First-principles data

With HSE06, we obtain for a (110) film of ThSe (about 10 Å thick) a work function φ of 2.25 eV. Calculations on neutral V(Cd) (site 2 of 3) in ordered Mg0.375Cd0.5Zn0.125O (Pmm2) (32-atom cell, from the pure elements) with HSE06 (remark: doubtful: it includes the strain energy of another functional's geometry) yield a ΔEf of 4.51 eV. Calculations on the (100) surface of Sr2MgIn2 (P4/mbm) (15.8 Å film) with r2SCAN+D3(BJ) yield a surface energy σ of 0.76 J/m2. Calculations on neutral V(Ti) (site 5 of 5) in C4Si2Ti5W (P3m1) (48-atom cell) with PBEsol yield a density of states within about 0.4 eV of the Fermi energy of 0.328 states/eV per atom. With PBEsol, we obtain for the (110) surface of Zr2InAl (Pmmm) (7.5 Å film) a density of states within about 0.2 eV of the Fermi energy of 1.002 states/eV per atom. With PBEsol, we obtain for Cl(O) (site 2 of 3) in La2O6W (P21/c) (8.33% Cl) a computed widest gap in the density of states around EF of 3.013 eV and a computed electronic gap between occupied and empty levels of 0.207 eV. With MS1, we obtain for the (100) face of AgBiSTe (P4/nmm) (11.7 Å film) a work function φ of 4.77 eV. Calculations on the (100) surface of RhIr2Te6 (C2/m) (10.0 Å film) with HSE06 yield a density of states within about 0.2 eV of the Fermi energy of 0.401 states/eV per atom. With PBEsol, we obtain for Al2MoNb (P4mm) a computed energy band gap of 0.00 eV. Calculations on neutral V(Al) in ordered FeGa0.5Al0.5 (P4/mmm) (32-atom cell) with HSE06 (remark: doubtful) yield a net μ_spin per cell of 37.01 μ_B. With rev-vdW-DF2, we obtain for Nb2Fe3Al (P63/mmc) a density of states within about 0.4 eV of the Fermi energy of 1.026 states/eV per atom, a spin polarization near EF of 14.05 % and a largest atomic spin magnetic moment of 1.588 μ_B. Calculations on the (110) surface of Mg3HfPd4 (P4/mmm) (4.6 Å film) with WC (remark: doubtful: it includes the strain energy of another functional's geometry) yield a surface energy σ of 1.40 J/m2. Calculations on Si(Al) in Ag4AlLa5 (P4/mmm) (1 in 4) with PBEsol yield a density of states within about 0.4 eV of the Fermi energy of 0.968 states/eV per atom. Calculations on Bi(Sb) in famatinite-type Cu3SbSe4 (1 in 4) with HSE06 yield a density of states within about 0.4 eV of the Fermi energy of 0.198 states/eV per atom. With HSE06, we obtain for a neutral Gd vacancy in Gd3Cu3Sb4 (I-43d) (40-atom cell) (remark: doubtful: the k-mesh, or the interpolation on it, may be too coarse) a net μ_spin per cell of 74 μ_B. Calculations on the (110) face of H6IrNaPb (F-43m) (7.8 Å film) with HSE06 yield a valence band maximum below the vacuum level of 5.24 eV. Calculations on neutral V(Mn) in Cs2MnSe2 (Ibam) (30-atom cell, from the pure elements) with r2SCAN+rVV10 (remark: not the ground state; doubtful: it includes the strain energy of another functional's geometry) yield a ΔEf of 2.84 eV. In experiments on CuKTe (P63/mmc), the volume is 28.57 Å³/atom (diffraction). With SevenNet-l3i5 (machine-learned potential), we obtain for CuKTe (P-6m2) a volume per atom of 29.8 A^3/atom. With PBEsol, we obtain for neutral V(Sr) in CrCuS3Sr (P21/m) (24-atom cell, from the pure elements) a ΔEf of 4.33 eV. With PBEsol, we obtain for the (10-11) surface of Pt2PdIn4 (R-3m) (3.6 Å film) a work function φ of 4.10 eV. With r2SCAN, we obtain for AlCdIrSn (Cmc21) a density of states within about 0.4 eV of the Fermi energy of 0.315 states/eV per atom and an alloy formation enthalpy from the Cmcm parent compounds CdIrSn2 and CdIrAl2 of -1.411 meV per atom. Calculations on Ti(Ni) in NiV3 (Pm-3n) (1 in 8) with OFR2 (remark: doubtful: it includes the strain energy of another functional's geometry) yield a substitution energy E_sub of 1.01 eV. Calculations on Al(Zn) (next to 4 Te) in STe2Zn3 (C222) (1 in 12) with r2SCAN yield a substitution energy E_sub of 1.04 eV. With r2SCAN, we obtain for the (11-20) face of BaCu2Se2 (P-3m1) (8.3 Å film) an electron affinity χ of 2.13 eV.